crystal & space group & method & atomic volume [Å3/atom] & experiment \\
\hline
AlF3 & P6322 & HSE06 & 10 & AlF3 (R-3c): volume 10.92 Å³/atom (diffraction) \\